* BaNb₂O₆ (barium metaniobate) (Pmma, no. 51), (010)-plane biaxial strain: -1.6%: HSE06 calculated energy gap 3.3 eV; vs experiment: unstrained BaNb2O6 (C2221): band gap = 3.84 eV (powder, diffuse reflectance)
* Ta4PdCu (P4/mmm): PBEsol V/N 16 A^3/atom
* Ta₃HfO₈ (I4/mmm, no. 139): r2SCAN DOS near EF (about ±0.4 eV) 0.927 states/eV per atom
* C₅FeO₅ (C2/c, no. 15), P = 4 GPa: LDA (remark: doubtful) hole conductivity effective mass (directional harmonic mean) 5.277 m₀
* Zr3WSe6 (R-3): PET-OMat-S (machine-learned potential) bulk elastic modulus 74 GPa
* PuGa (I4/mmm, no. 139): LDA (remark: doubtful: it relaxed to a cell whose proportions differ from the given one's by over 8%) net magnetic moment μ 2.5 μB/atom
* ZnPbTi4N2 (P-6m2), +0.8% biaxial strain in the (0001) plane: r2SCAN V/N 14 A^3/atom
* Fe₂NiZnN (P4/mmm, no. 123): PBEsol calculated energy gap 0.0 eV
* KCN (potassium cyanide) (R3m, no. 160), P = 10 GPa: r2SCAN hole conductivity effective mass (directional harmonic mean) 3.084 m₀
* NiTi₂Te₄ (C2/m, no. 12): HSEsol+SOC calculated energy gap 0.0 eV
* CaRh3Si2 (P6/mmm): optB88-vdW DOS near EF (about ±0.2 eV) 0.288 states/eV per atom
* ScHfZr₂N₄ (P2/m, no. 10): HSE06 V/N 12 A^3/atom
* ordered In₀.₅Al₀.₅BP₂ (I-42m, no. 121): v2-sregTM (remark: doubtful) me* 0.47 m₀
* Ba2GeSe2S2 (P21/m): r2SCAN V/N 30 A^3/atom
* TiNi₂Ga (P4/mmm, no. 123), (001)-plane biaxial strain: -1.6%: r2SCAN calculated energy gap 0.0 eV
* LaAlPAs (Cm, no. 8): PBEsol threshold energy for strong absorption (10 per micrometer) 1.345 eV, reflectivity R(λ = 589 nm) 41.99 %, index of refraction at 589 nm 4.218, optical extinction coefficient at a wavelength of 589 nm 1.363, index of refraction at 193 nm 1.308, optical extinction coefficient at a wavelength of 193 nm 2.162